Computed values

orthorhombic HfTi3CN2 [Imm2] by r2SCAN -> volume 11.8 Å³ per atom
monoclinic CsSbO2 [C2/c] by r2SCAN -> volume 24.1 Å³ per atom
monoclinic Ta2TiN3 [Cm] by r2SCAN -> volume 10.4 Å³ per atom
tetragonal tantalum tetrafluoride (TaF4) [I4/mmm], (001) biaxial strain, ε = -1% by r²SCAN+rVV10+SOC -> volume 12.5 Å³ per atom
HfAsP [P4/nmm] by r2SCAN -> volume 17.4 Å³ per atom
triclinic BaAu2SiTe3Se [P1], +1.6% axial strain in the [100] direction by HSE06 -> volume 33.0 Å³ per atom
monoclinic Zr2TaNbO8F2 [P2], (001) biaxial strain, ε = +0.75% by PBEsol -> volume 13.3 Å³ per atom
orthorhombic BaSrCa2Zn2Te6 [Amm2] by LDA -> volume 29.4 Å³ per atom
monoclinic Ba2LaTaO6 [C2/m], at 5 GPa by r2SCAN -> volume 15.6 Å³ per atom
trigonal Hf2Zr2O [P-3m1] by HSEsol -> volume 18.3 Å³ per atom
CoPt8 [I4/mmm] by HSE06 (remark: doubtful) -> volume 14.9 Å³ per atom
rhombohedral Na2SrPbI6 [R3] by r²SCAN+SOC -> volume 42.1 Å³ per atom
cubic germanium(IV) fluoride (GeF4) [I-43m], at 6 GPa by r²SCAN+D3(BJ) -> volume 12.2 Å³ per atom
orthorhombic Bi2S2BrCl [Pmm2] by HSE06+D3 -> volume 30.1 Å³ per atom
monoclinic Cs3RbCu2P2 [Pm] by HSE06 -> volume 32.7 Å³ per atom
trigonal NbV3CN3 [P3m1] by PBEsol -> volume 9.1 Å³ per atom
Ba3Y [Fm-3m] by rMS-RPBEl -> volume 54.2 Å³ per atom
orthorhombic HfRhPtAu [Pmmm] by optB86b-vdW -> volume 16.2 Å³ per atom
orthorhombic Ti2PtPd [Cmmm] by EAM (force field) -> volume 16.3 Å³ per atom
LaBN2 [R-3m], -0.75% biaxial strain in the (10-10) plane by r2SCAN -> volume 16.6 Å³ per atom [expt.: unstrained LaBN2 (P-1): volume 12.64 Å³/atom (diffraction)]
BaSr3Te4 [Cmmm] by PBEsol -> volume 37.5 Å³ per atom
monoclinic KMgCuSe2 [P2/c], at 4 GPa by r2SCAN -> volume 22.9 Å³ per atom
orthorhombic KPH2 [Imm2] by r2SCAN -> volume 20.2 Å³ per atom
cubic Ti4N [Pm-3m] by LAK -> volume 14.9 Å³ per atom